According to r²SCAN, BaMnGe (P4/nmm) has a maximum on-site magnetic moment of 4.08 μB, a saturation magnetic polarisation Js of 0.00 T, an absolute spin polarisation at the Fermi level of 0.00 % and a lowest energy among non-FM spin configurations, referenced to FM of -217 meV per magnetic atom. When it is measured, the ordered moment is 3.7 μB (powder, for Mn, neutron diffraction).
According to r2SCAN+U, Ag₂CoAlF₇ (No. 15) has a maximum on-site magnetic moment of 2.65 μB, a saturation magnetic polarisation Js of 0.00 T and a lowest energy among non-FM spin configurations, referenced to FM of -5 meV per magnetic atom.
According to r2SCAN+U, CaMn₂Fe₁₄O₂₄ (No. 12) has a maximum on-site magnetic moment of 4.10 μB, a saturation magnetic polarisation Js of 1.00 T and a lowest energy among non-FM spin configurations, referenced to FM of -182 meV per magnetic atom.
At the r2SCAN+U level, SrFeVO₅ (No. 15) shows a maximum on-site magnetic moment of 3.80 μB, a saturation magnetic polarisation Js of 0.00 T and a lowest energy among non-FM spin configurations, referenced to FM of -164 meV per magnetic atom.
At the r2SCAN+rVV10 level, Fe₃Ni₃Sb₄ (No. 2) shows a maximum on-site magnetic moment of 2.76 μB, a saturation magnetic polarisation Js of 0.00 T, an absolute spin polarisation at the Fermi level of 0.00 % and a lowest energy among non-FM spin configurations, referenced to FM of -16 meV per magnetic atom.
According to r²SCAN, Mg₂MnAl₃ (No. 166) has a maximum on-site magnetic moment of 3.04 μB, a saturation magnetic polarisation Js of 0.00 T, an absolute spin polarisation at the Fermi level of 0.00 % and a lowest energy among non-FM spin configurations, referenced to FM of -83 meV per magnetic atom.
According to r2SCAN+U+rVV10, CoSbO₃ (No. 14) has a maximum on-site magnetic moment of 2.60 μB, a saturation magnetic polarisation Js of 0.00 T and a lowest energy among non-FM spin configurations, referenced to FM of -26 meV per magnetic atom.
According to r2SCAN+rVV10, Cu₂NiWS₆ (No. 4) (remark: the magnetic order is undecided) has a maximum on-site magnetic moment of 0.65 μB, a saturation magnetic polarisation Js of 0.00 T, an absolute spin polarisation at the Fermi level of 0.00 % and a lowest energy among non-FM spin configurations, referenced to FM of -2 meV per magnetic atom.
According to r²SCAN, HfNbCu₂ (No. 156) has a maximum on-site magnetic moment of 0.56 μB, a saturation magnetic polarisation Js of 0.00 T, an absolute spin polarisation at the Fermi level of 0.00 % and a lowest energy among non-FM spin configurations, referenced to FM of -7 meV per magnetic atom.
According to r2SCAN+U, Mg4CdZnNiO7 (R3m) has a maximum on-site magnetic moment of 1.69 μB, a saturation magnetic polarisation Js of 0.00 T and a lowest energy among non-FM spin configurations, referenced to FM of -2 meV per magnetic atom.
At the r2SCAN+rVV10 level, Ti₃Cu₃Sb₄ (No. 63) shows a maximum on-site magnetic moment of 0.52 μB, a saturation magnetic polarisation Js of 0.00 T, an absolute spin polarisation at the Fermi level of 0.00 % and a lowest energy among non-FM spin configurations, referenced to FM of -5 meV per magnetic atom.
At the r2SCAN+U level, Mn₂IrO₆ (No. 12) shows a maximum on-site magnetic moment of 2.77 μB, a saturation magnetic polarisation Js of 0.63 T, an absolute spin polarisation at the Fermi level of 77 % and a lowest energy among non-FM spin configurations, referenced to FM of 5 meV per magnetic atom.
According to r²SCAN, MnTcO3 (R3c) has a maximum on-site magnetic moment of 4.00 μB, a saturation magnetic polarisation Js of 0.00 T and a lowest energy among non-FM spin configurations, referenced to FM of -202 meV per magnetic atom.
According to r²SCAN, Mn₅TeCl₉ (No. 18) has a maximum on-site magnetic moment of 4.44 μB, a saturation magnetic polarisation Js of 0.00 T and a lowest energy among non-FM spin configurations, referenced to FM of -50 meV per magnetic atom.
At the r²SCAN level, CaCuZnMnSe₄ (No. 129) (remark: the magnetic order is undecided) shows a maximum on-site magnetic moment of 4.15 μB, a saturation magnetic polarisation Js of 0.27 T, an absolute spin polarisation at the Fermi level of 66 % and a lowest energy among non-FM spin configurations, referenced to FM of 0.0 meV per magnetic atom.
According to r²SCAN, NiAl₃SiN₅ (No. 4) (remark: the magnetic order is undecided) has a maximum on-site magnetic moment of 1.52 μB, a saturation magnetic polarisation Js of 0.11 T and a lowest energy among non-FM spin configurations, referenced to FM of -15 meV per magnetic atom.
At the r2SCAN+rVV10 level, MoMnSb₂ (No. 164) shows a maximum on-site magnetic moment of 3.89 μB, a saturation magnetic polarisation Js of 0.26 T, an absolute spin polarisation at the Fermi level of 4 % and a lowest energy among non-FM spin configurations, referenced to FM of -33 meV per magnetic atom.
At the r2SCAN+U level, Co₈(AsPO₇)(P₂O₇)₃ (No. 1) shows a maximum on-site magnetic moment of 2.64 μB, a saturation magnetic polarisation Js of 0.00 T and a lowest energy among non-FM spin configurations, referenced to FM of -3 meV per magnetic atom.
At the r²SCAN level, Sm₂Nb₂O₇ (No. 227) (remark: 4f moments left out; the magnetic order is undecided) shows a maximum on-site magnetic moment of 0.44 μB, a saturation magnetic polarisation Js of 0.00 T and an absolute spin polarisation at the Fermi level of 0.00 %.
At the r²SCAN level, CuFe5N4 (C2/m) shows a maximum on-site magnetic moment of 3.05 μB, a saturation magnetic polarisation Js of 0.00 T, an absolute spin polarisation at the Fermi level of 0.00 % and a lowest energy among non-FM spin configurations, referenced to FM of -60 meV per magnetic atom.
At the r2SCAN+U level, Mn₂BO₄ (No. 62) (remark: the magnetic order is undecided) shows a maximum on-site magnetic moment of 4.23 μB, a saturation magnetic polarisation Js of 0.00 T and a lowest energy among non-FM spin configurations, referenced to FM of -0.8 meV per magnetic atom.
At the r²SCAN level, ScHfSi (No. 139) shows a maximum on-site magnetic moment of 0.14 μB, a saturation magnetic polarisation Js of 0.07 T, an absolute spin polarisation at the Fermi level of 3 % and a lowest energy among non-FM spin configurations, referenced to FM of 6 meV per magnetic atom.
At the r2SCAN+rVV10 level, IrO(AsO₄) (No. 1) shows a maximum on-site magnetic moment of 0.37 μB and a saturation magnetic polarisation Js of 0.00 T.
According to r2SCAN+rVV10, HfTiSe3 (R-3) has a maximum on-site magnetic moment of 0.96 μB, a saturation magnetic polarisation Js of 0.00 T, an absolute spin polarisation at the Fermi level of 0.00 % and a lowest energy among non-FM spin configurations, referenced to FM of -18 meV per magnetic atom.
At the r²SCAN level, SrCoGe (No. 109) shows a maximum on-site magnetic moment of 1.69 μB, a saturation magnetic polarisation Js of 0.00 T, an absolute spin polarisation at the Fermi level of 0.00 % and a lowest energy among non-FM spin configurations, referenced to FM of -61 meV per magnetic atom.
At the r²SCAN level, Fe₂AlSn (No. 123) shows a maximum on-site magnetic moment of 2.49 μB, a saturation magnetic polarisation Js of 0.00 T, an absolute spin polarisation at the Fermi level of 0.00 % and a lowest energy among non-FM spin configurations, referenced to FM of -95 meV per magnetic atom.
At the r2SCAN+rVV10 level, YSnVS5 (P4/nmm) shows a maximum on-site magnetic moment of 1.90 μB, a saturation magnetic polarisation Js of 0.00 T, an absolute spin polarisation at the Fermi level of 0.00 % and a lowest energy among non-FM spin configurations, referenced to FM of -172 meV per magnetic atom.
At the r²SCAN level, Fe₃CoN (No. 123) shows a maximum on-site magnetic moment of 3.15 μB, a saturation magnetic polarisation Js of 2.12 T, an absolute spin polarisation at the Fermi level of 67 % and a lowest energy among non-FM spin configurations, referenced to FM of 96 meV per magnetic atom.
According to r²SCAN, MnFe₂GaN₄ (No. 82) has a maximum on-site magnetic moment of 3.23 μB, a saturation magnetic polarisation Js of 0.52 T, an absolute spin polarisation at the Fermi level of 100 % and a lowest energy among non-FM spin configurations, referenced to FM of -415.9 meV per magnetic atom.
According to r2SCAN+rVV10, CuMgMnPtSe₄ (No. 160) (remark: the magnetic order is undecided) has a maximum on-site magnetic moment of 4.32 μB, a saturation magnetic polarisation Js of 0.00 T, an absolute spin polarisation at the Fermi level of 0.00 % and a lowest energy among non-FM spin configurations, referenced to FM of -1 meV per magnetic atom.
According to r²SCAN, TiV₅GaAl (No. 65) has a maximum on-site magnetic moment of 1.30 μB, a saturation magnetic polarisation Js of 0.00 T, an absolute spin polarisation at the Fermi level of 0.00 % and a lowest energy among non-FM spin configurations, referenced to FM of -47 meV per magnetic atom.
According to r²SCAN, Co₅NiPt₂ (No. 123) has a maximum on-site magnetic moment of 2.11 μB, a saturation magnetic polarisation Js of 1.37 T, an absolute spin polarisation at the Fermi level of 69 % and a lowest energy among non-FM spin configurations, referenced to FM of 50 meV per magnetic atom.